Relaxed structures from a DFT study of Pd on Si's site in Si2CN4 (Aea2)

They can include metastable forms and reference structures, such as a clean host or a free molecule. Learned potentials proposed many of the starting structures, and made any amorphous part.

A periodic cell (C12N48PdSi23, charge -1, atomic moments summing to 0.8 μB), relaxed in HSE06 with forces of up to 0.15 eV/Å left:
84
Lattice="10.9346 0 0 5.4673 -6.963 -7.2743 5.4673 6.963 -7.2743" pbc="T T T"
C 16.359 0.024 -14.342
C 10.886 -0.144 -13.762
N 10.96 0.954 -13.264
N 13.731 -1.195 -11.927
N 19.305 -1.197 -11.91
C 19.102 -0.009 -11.909
N 18.876 1.169 -11.857
C 13.661 0.003 -11.831
N 13.596 1.194 -11.679
Si 7.652 -4.092 -9.717
Si 13.148 -4.145 -9.726
Si 10.426 -2.81 -9.737
Si 15.846 -2.736 -9.726
Si 11.478 2.839 -9.724
Si 16.954 2.875 -9.722
Si 14.21 4.147 -9.713
Si 8.753 4.176 -9.728
N 10.781 -1.171 -9.512
N 16.006 -1.064 -9.532
C 10.932 0.023 -9.509
C 16.326 0.09 -9.507
N 11.076 1.215 -9.448
N 16.633 1.25 -9.435
N 17.127 -3.588 -9.052
N 11.64 -3.771 -8.977
N 8.936 -3.206 -8.982
N 14.35 -3.179 -8.982
N 7.526 3.238 -8.962
N 12.992 3.179 -8.959
N 10.262 3.817 -8.967
N 15.725 3.809 -8.96
Pd 5.908 -4.611 -7.377
Si 11.467 -4.124 -7.298
Si 8.733 -2.866 -7.299
Si 14.201 -2.833 -7.298
Si 7.684 2.795 -7.308
Si 13.133 2.81 -7.288
Si 15.891 4.12 -7.277
Si 10.402 4.159 -7.288
N 11.043 -5.747 -7.068
N 8.309 -1.23 -7.085
N 13.739 -1.211 -7.073
C 8.194 -0.035 -7.118
C 13.605 -0.019 -7.077
N 8.084 1.165 -7.107
N 13.456 1.175 -7.034
N 5.36 5.707 -6.984
N 10.736 5.795 -7.023
N 12.983 -3.814 -6.55
N 10.289 -3.112 -6.557
N 6.161 3.101 -6.554
N 7.686 -3.943 -6.53
N 15.673 -3.148 -6.544
N 11.628 3.208 -6.537
N 14.37 3.748 -6.544
N 8.889 3.772 -6.55
Si 7.704 -4.179 -4.859
Si 13.147 -4.145 -4.869
Si 4.958 -2.859 -4.9
Si 10.41 -2.78 -4.873
Si 6.009 2.781 -4.872
Si 11.461 2.863 -4.855
Si 14.22 4.137 -4.881
Si 8.717 4.161 -4.882
N 5.277 -1.207 -4.612
N 10.753 -1.142 -4.608
C 5.454 -0.022 -4.616
C 10.902 0.05 -4.631
N 5.622 1.172 -4.559
N 11.045 1.243 -4.601
N 6.2 -3.751 -4.106
N 11.643 -3.725 -4.12
N 3.447 -3.21 -4.107
N 8.913 -3.164 -4.11
N 7.527 3.154 -4.132
N 13.008 3.162 -4.14
N 4.804 3.781 -4.138
N 10.245 3.859 -4.141
N 8.349 -1.193 -2.17
N 2.93 -1.136 -2.249
C 2.656 0.033 -2.192
C 8.199 -0.002 -2.2
N 8.048 1.19 -2.177
N 2.358 1.2 -2.083

A periodic cell (C12N48PdSi23), relaxed in HSE06 with forces of up to 0.17 eV/Å left:
84
Lattice="10.9346 0 0 5.4673 -6.963 -7.2743 5.4673 6.963 -7.2743" pbc="T T T"
C 16.382 0.008 -14.33
C 10.875 -0.117 -13.815
N 10.95 0.997 -13.328
N 13.734 -1.209 -11.937
N 19.295 -1.196 -11.899
C 13.665 -0.013 -11.866
C 19.104 -0.005 -11.903
N 18.9 1.179 -11.86
N 13.6 1.183 -11.744
Si 13.153 -4.162 -9.723
Si 7.647 -4.094 -9.719
Si 10.439 -2.816 -9.739
Si 15.847 -2.706 -9.735
Si 11.465 2.826 -9.703
Si 16.953 2.888 -9.725
Si 14.197 4.14 -9.71
Si 8.748 4.199 -9.732
N 15.965 -1.035 -9.552
N 10.784 -1.181 -9.49
C 10.924 0.014 -9.487
C 16.311 0.113 -9.513
N 11.057 1.208 -9.427
N 16.638 1.266 -9.428
N 11.649 -3.775 -8.971
N 17.155 -3.509 -9.033
N 8.942 -3.222 -8.993
N 14.374 -3.206 -8.975
N 12.989 3.159 -8.96
N 7.525 3.259 -8.967
N 10.256 3.83 -8.97
N 15.719 3.817 -8.961
Pd 5.959 -4.549 -7.363
Si 11.471 -4.143 -7.298
Si 8.729 -2.832 -7.334
Si 14.219 -2.841 -7.307
Si 7.682 2.81 -7.315
Si 13.136 2.797 -7.287
Si 15.882 4.11 -7.279
Si 10.413 4.151 -7.285
N 11.074 -5.764 -7.06
N 8.294 -1.222 -7.096
C 8.18 -0.024 -7.138
C 13.671 -0.026 -7.051
N 8.068 1.172 -7.134
N 13.85 -1.216 -7.024
N 13.48 1.161 -7.033
N 5.322 5.726 -6.987
N 10.75 5.781 -7.006
N 10.242 -3.168 -6.554
N 6.166 3.123 -6.55
N 8.898 3.762 -6.552
N 7.623 -3.907 -6.546
N 12.988 -3.792 -6.549
N 15.727 -3.185 -6.544
N 11.629 3.182 -6.537
N 14.369 3.743 -6.541
Si 13.144 -4.139 -4.867
Si 4.974 -2.855 -4.872
Si 10.394 -2.797 -4.875
Si 6.014 2.788 -4.868
Si 11.461 2.84 -4.856
Si 8.726 4.144 -4.885
Si 14.217 4.14 -4.875
Si 7.692 -4.19 -4.836
N 5.315 -1.215 -4.625
N 10.732 -1.158 -4.65
C 5.471 -0.024 -4.636
C 10.894 0.032 -4.644
N 5.62 1.17 -4.591
N 11.051 1.223 -4.586
N 6.192 -3.779 -4.095
N 11.638 -3.728 -4.125
N 3.444 -3.181 -4.12
N 8.894 -3.174 -4.113
N 7.536 3.145 -4.128
N 13.011 3.143 -4.139
N 4.805 3.784 -4.138
N 10.253 3.845 -4.137
N 8.323 -1.206 -2.175
N 2.915 -1.103 -2.242
C 8.19 -0.014 -2.197
N 8.06 1.181 -2.163
C 2.601 0.051 -2.134
N 2.254 1.209 -1.975

A periodic cell (C12N48PdSi23, charge -1, atomic moments summing to 0.8 μB), relaxed in DD-RSH-CAM with forces of up to 0.11 eV/Å left:
84
Lattice="10.9346 0 0 5.4673 -6.963 -7.2743 5.4673 6.963 -7.2743" pbc="T T T"
C 16.367 0.021 -14.362
C 10.88 -0.172 -13.803
N 10.986 0.923 -13.328
N 13.763 -1.185 -11.952
N 19.343 -1.182 -11.941
C 13.664 0.007 -11.858
C 19.121 -0.004 -11.94
N 18.877 1.166 -11.896
N 13.574 1.191 -11.713
Si 7.649 -4.08 -9.706
Si 13.149 -4.141 -9.712
Si 10.425 -2.813 -9.724
Si 15.843 -2.74 -9.718
Si 11.471 2.838 -9.713
Si 16.954 2.862 -9.709
Si 14.211 4.144 -9.699
Si 8.744 4.183 -9.711
N 15.988 -1.063 -9.559
N 10.754 -1.166 -9.528
C 10.931 0.018 -9.525
C 16.338 0.076 -9.529
N 11.103 1.202 -9.468
N 16.68 1.222 -9.46
N 11.649 -3.752 -8.957
N 17.135 -3.561 -9.033
N 8.942 -3.22 -8.962
N 14.361 -3.195 -8.959
N 12.973 3.207 -8.943
N 7.511 3.26 -8.942
N 10.245 3.797 -8.949
N 15.709 3.758 -8.938
Pd 5.915 -4.58 -7.377
Si 11.467 -4.123 -7.285
Si 8.743 -2.856 -7.286
Si 14.196 -2.828 -7.283
Si 7.682 2.801 -7.295
Si 13.119 2.811 -7.28
Si 15.879 4.092 -7.262
Si 10.397 4.159 -7.278
N 11.081 -5.76 -7.089
N 8.369 -1.206 -7.105
N 13.763 -1.195 -7.097
C 8.217 -0.022 -7.136
C 13.595 -0.014 -7.103
N 8.072 1.169 -7.127
N 13.412 1.169 -7.065
N 5.309 5.681 -7.005
N 10.715 5.802 -7.046
N 7.664 -3.881 -6.505
N 12.968 -3.785 -6.529
N 15.644 -3.168 -6.512
N 10.28 -3.14 -6.532
N 6.169 3.111 -6.533
N 11.628 3.228 -6.519
N 14.368 3.71 -6.522
N 8.894 3.758 -6.531
Si 13.146 -4.141 -4.857
Si 4.946 -2.855 -4.883
Si 10.409 -2.788 -4.857
Si 6.009 2.781 -4.857
Si 14.22 4.136 -4.872
Si 8.713 4.16 -4.871
Si 7.697 -4.165 -4.847
Si 11.459 2.861 -4.846
N 5.262 -1.2 -4.622
N 10.739 -1.141 -4.629
C 5.463 -0.025 -4.624
C 10.914 0.042 -4.649
N 5.66 1.159 -4.571
N 11.085 1.227 -4.623
N 6.193 -3.743 -4.092
N 11.649 -3.717 -4.098
N 3.442 -3.213 -4.083
N 8.92 -3.181 -4.087
N 7.512 3.18 -4.109
N 12.994 3.192 -4.12
N 4.79 3.755 -4.115
N 10.23 3.829 -4.121
N 2.952 -1.113 -2.255
N 8.386 -1.181 -2.191
C 2.65 0.044 -2.194
C 8.207 0 -2.217
N 8.03 1.185 -2.196
N 2.324 1.202 -2.085

A periodic cell (C12N48PdSi23), relaxed in DD-RSH-CAM with forces of up to 0.11 eV/Å left:
84
Lattice="10.9346 0 0 5.4673 -6.963 -7.2743 5.4673 6.963 -7.2743" pbc="T T T"
C 16.388 0.007 -14.351
C 10.875 -0.137 -13.844
N 10.985 0.971 -13.372
N 13.771 -1.2 -11.96
N 19.334 -1.181 -11.93
C 13.671 -0.011 -11.887
C 19.122 0 -11.934
N 18.895 1.175 -11.896
N 13.579 1.178 -11.767
Si 13.156 -4.155 -9.712
Si 7.649 -4.08 -9.707
Si 10.437 -2.817 -9.729
Si 15.848 -2.715 -9.728
Si 11.463 2.825 -9.689
Si 16.95 2.87 -9.712
Si 14.196 4.139 -9.698
Si 8.743 4.203 -9.712
N 15.954 -1.041 -9.577
N 10.754 -1.174 -9.509
C 10.924 0.012 -9.506
C 16.324 0.093 -9.535
N 16.681 1.232 -9.456
N 11.088 1.196 -9.449
N 11.657 -3.755 -8.955
N 17.163 -3.492 -9.007
N 8.949 -3.229 -8.973
N 14.387 -3.22 -8.951
N 7.508 3.281 -8.951
N 10.243 3.809 -8.952
N 12.973 3.188 -8.937
N 15.702 3.769 -8.944
Pd 5.957 -4.51 -7.344
Si 11.465 -4.141 -7.29
Si 8.731 -2.823 -7.325
Si 14.206 -2.837 -7.294
Si 7.681 2.815 -7.306
Si 13.128 2.797 -7.274
Si 15.871 4.099 -7.267
Si 10.404 4.152 -7.274
N 11.11 -5.775 -7.082
N 8.339 -1.204 -7.109
N 13.872 -1.203 -7.052
C 8.193 -0.014 -7.149
C 13.661 -0.024 -7.077
N 8.049 1.172 -7.149
N 13.443 1.151 -7.061
N 5.282 5.712 -7.006
N 10.726 5.79 -7.03
N 7.595 -3.861 -6.518
N 12.969 -3.768 -6.527
N 10.225 -3.196 -6.531
N 15.702 -3.203 -6.51
N 6.174 3.14 -6.537
N 11.631 3.205 -6.521
N 8.902 3.746 -6.531
N 14.369 3.716 -6.521
Si 13.143 -4.137 -4.854
Si 10.392 -2.8 -4.863
Si 6.011 2.787 -4.864
Si 8.722 4.14 -4.872
Si 14.217 4.139 -4.867
Si 7.681 -4.188 -4.814
Si 4.967 -2.851 -4.847
Si 11.462 2.839 -4.849
N 10.714 -1.155 -4.67
C 10.904 0.026 -4.664
N 5.295 -1.207 -4.636
C 5.479 -0.026 -4.646
N 5.659 1.157 -4.606
N 11.092 1.208 -4.612
N 6.186 -3.768 -4.076
N 11.641 -3.717 -4.105
N 3.443 -3.188 -4.095
N 8.9 -3.193 -4.096
N 7.515 3.173 -4.106
N 12.997 3.174 -4.117
N 4.792 3.755 -4.117
N 10.239 3.815 -4.118
N 2.937 -1.084 -2.251
N 8.362 -1.193 -2.202
C 8.198 -0.009 -2.218
N 8.037 1.177 -2.187
C 2.606 0.059 -2.148
N 2.244 1.211 -1.996

A periodic cell (C12N48PdSi23, charge +2), relaxed in r2SCAN with forces of up to 0.29 eV/Å left:
84
Lattice="10.9346 0 0 5.4673 -6.963 -7.2743 5.4673 6.963 -7.2743" pbc="T T T"
C 16.378 0.017 -14.316
C 10.821 -0.12 -13.941
N 13.765 -1.226 -11.875
N 19.271 -1.198 -11.896
C 19.097 -0.002 -11.892
C 13.662 -0.027 -11.845
N 13.552 1.171 -11.75
N 18.92 1.188 -11.832
Si 15.83 -2.739 -9.761
Si 13.143 -4.174 -9.729
Si 7.71 -4.142 -9.742
Si 10.447 -2.785 -9.737
Si 11.472 2.833 -9.711
Si 16.972 2.862 -9.734
Si 14.214 4.147 -9.699
Si 8.753 4.175 -9.723
C 10.915 0.031 -9.457
C 16.405 0.049 -9.478
N 16.665 1.218 -9.453
N 10.761 -1.166 -9.427
N 16.117 -1.124 -9.437
N 11.061 1.225 -9.417
N 11.647 -3.763 -8.974
N 17.169 -3.565 -9.05
N 8.942 -3.223 -8.991
N 14.381 -3.221 -8.975
N 7.532 3.225 -8.966
N 12.991 3.177 -8.967
N 10.267 3.837 -8.977
N 15.731 3.766 -8.964
Pd 5.951 -4.444 -7.336
Si 11.481 -4.147 -7.303
Si 8.752 -2.827 -7.323
Si 14.187 -2.816 -7.311
Si 7.698 2.788 -7.306
Si 13.129 2.819 -7.296
Si 15.884 4.05 -7.291
Si 10.406 4.167 -7.29
N 8.263 -1.247 -7.07
N 13.81 -1.2 -7.069
C 8.184 -0.04 -7.11
C 13.653 -0.002 -7.069
N 8.09 1.159 -7.102
N 11.079 -5.752 -7.034
N 13.478 1.186 -7.022
N 5.378 5.688 -6.987
N 10.733 5.791 -6.989
N 6.172 3.106 -6.553
N 8.89 3.776 -6.558
N 7.695 -3.948 -6.53
N 12.995 -3.794 -6.544
N 10.259 -3.164 -6.549
N 15.722 -3.046 -6.54
N 11.628 3.199 -6.543
N 14.369 3.761 -6.545
N 5.25 -5.908 -6.298
Si 13.151 -4.138 -4.862
Si 10.403 -2.791 -4.864
Si 6.006 2.805 -4.865
Si 11.47 2.837 -4.869
Si 8.721 4.128 -4.89
Si 14.226 4.154 -4.875
Si 7.706 -4.182 -4.811
Si 4.976 -2.801 -4.837
N 10.751 -1.158 -4.64
C 5.454 0.014 -4.58
C 10.921 0.034 -4.633
N 11.091 1.226 -4.556
N 5.336 -1.185 -4.542
N 5.555 1.214 -4.544
N 6.183 -3.78 -4.114
N 11.637 -3.743 -4.127
N 3.445 -3.173 -4.118
N 8.905 -3.167 -4.1
N 7.53 3.135 -4.128
N 13.023 3.143 -4.14
N 4.82 3.834 -4.139
N 10.255 3.832 -4.146
N 2.892 -1.138 -2.206
C 8.217 -0.01 -2.158
N 8.426 -1.193 -2.104
C 2.604 0.022 -2.127
N 8.021 1.179 -2.136
N 2.289 1.195 -1.978
